Simulation summary

Task: estimate the PBEsol result for Sr2AuN [Cmcm, orthorhombic].
Answer: ΔE_f -0.7 eV per atom

Task: estimate the r²SCAN result for SnGeSiSe6 [Cc].
Answer: volumetric mass density 4.468 g cm⁻³, mean nearest-neighbour distance 2.345 Å, cell length a 13.52 Å, cell length b 13.63 Å, lattice parameter c 6.211 Å and angle β between the conventional lattice vectors a and c 115.8 degrees

Task: estimate the PET-OMat-S (machine-learned potential) result for Pt3NiSi4 [Pm, monoclinic].
Answer: mean atomic volume 15 Å^3/atom

Q: What does HSE06 give for a sheet of V2Se3Te (remark: doubtful: the run may have ended in a false, metastable or unconverged electronic or spin state)?
A: The E_vac − E_VBM is 5.4 eV.

Q: What does PBEsol give for WC-type molybdenum mononitride [P-6m2, hexagonal]?
A: The volumetric mass density is 9.207 g cm⁻³, the mean nearest-neighbour distance is 2.168 Å, the cell length a is 2.846 Å, the lattice parameter c is 2.827 Å and the smallest separation between any molybdenum atom and another atom is 2.168 Å.
When it is measured, a = 2.86, c = 2.804 Å (WC type). When MoN (hexagonal) is measured, the density is 9.2 g/cm³ (298 K).

Task: estimate the SCAN result for ZrTaSi2 [Pmmm, orthorhombic].
Answer: electronic DOS in a window of about ±0.2 eV centered on the Fermi energy 0.472 states/eV per atom and ⟨v_F⟩ 6.266 10⁵ m/s

Task: estimate the LDA result for Mg6S4TeSe [P3] (-3.6% biaxial strain in the (0001) plane).
Answer: theoretical lowest direct bandgap 2.246 eV

Q: What does PBE give for NbWCN [P3m1, trigonal]?
A: The ΔE_f is -0.4 eV per atom.

Task: estimate the PBE result for Ru2PtNi [C2/m] (on the lattice of Fe2PtNi).
Answer: mean nearest-neighbour distance 2.562 Å and ⟨d_NN⟩ (Ru site, 12-fold coordination) 2.624 Å

Q: What does r²SCAN give for W4Mo3N7 [P-6m2, hexagonal] (P-6m2-ordered, unlike-pair fraction 21%)?
A: The mean atomic volume is 10 Å^3/atom.

Task: estimate the SevenNet-l3i5 (machine-learned potential) result for SrHg [Pm-3m, cubic].
Answer: mean atomic volume 33 Å^3/atom
When it is measured, the volume is 30.93 Å³/atom (diffraction).

Q: What does EAM (force field) give for Fe2Pt3Ni3 [P-4m2]?
A: The K_0 is 195 GPa.

Q: What does revPBE give for LiSr3NbO6 [R-3c]?
A: The mean atomic volume is 15 Å^3/atom.

Q: What does MACE-MPA-0 (machine-learned potential) give for GaB2P3 [P3m1, trigonal]?
A: The mean atomic volume is 14 Å^3/atom.

Task: estimate the PBE result for cubic zirconium mononitride.
Answer: electronic DOS in a window of about ±0.2 eV centered on the Fermi energy 0.335 states/eV per atom and ⟨v_F⟩ 10.18 10⁵ m/s

Q: What does PBEsol+D3(BJ) give for ordered Ga0.875Al0.125N [P3m1, trigonal] ((0001) in-plane biaxial strain of +2%)?
A: The theoretical lowest direct bandgap is 1.953 eV.

Q: What does PBE give for ordered Ga0.25Sc0.75N [P-6m2, hexagonal]?
A: The mean atomic volume is 13 Å^3/atom.

Task: estimate the PBE result for SiO2 [P6222] (+3% biaxial strain in the (10-10) plane, other dimensions held).
Answer: electron band mass 1.04 m_e
In experiments on SiO2 (amorphous), the electron mass is 0.5 m_e (film, tunnelling effective mass, thermally grown thin oxide, Fowler-Nordheim tunnelling).

Task: estimate the EAM (force field) result for NiAuCuAl [F-43m, cubic].
Answer: mean atomic volume 14 Å^3/atom

Q: What does WC give for a two-dimensional crystal of MoReTe4?
A: The electronic DOS in a window of about ±0.2 eV centered on the Fermi energy is 0.365 states/eV per atom.

Q: What does rigid-ion Morse (force field) give for wurtzite magnesia [P63mc, hexagonal]?
A: The C44 is 40.77 GPa, the Poisson's ratio ν_H in the Hill approximation is 0.388, the longitudinal acoustic velocity (polycrystalline average) is 7.413 km s⁻¹, the v_t (polycrystal) is 3.177 km s⁻¹ and the Debye temperature from elastic constants is 466.2 K.
In experiments on MgO (Fm-3m), the Poisson's ratio is 0.18 (298 K) and the longitudinal speed of sound is 9.57 km/s. In experiments on MgO (periclase, Fm-3m), the transverse speed of sound is 6.01 km/s and the Debye temperature is 946 K (single crystal).

Task: estimate the PBE result for Cu2MgSiSe4 [P-3m1, trigonal].
Answer: theoretical E_gap 0.0 eV

Task: estimate the PBEsol result for Pb2ZrTaO6 [P4/mmm, tetragonal] (at a pressure of 8 GPa).
Answer: electronic DOS in a window of about ±0.2 eV centered on the Fermi energy 0.417 states/eV per atom

Q: What does r²SCAN give for Pb2GeSi5 [Cm] (-2% uniaxial strain along [010])?
A: The mean atomic volume is 24 Å^3/atom.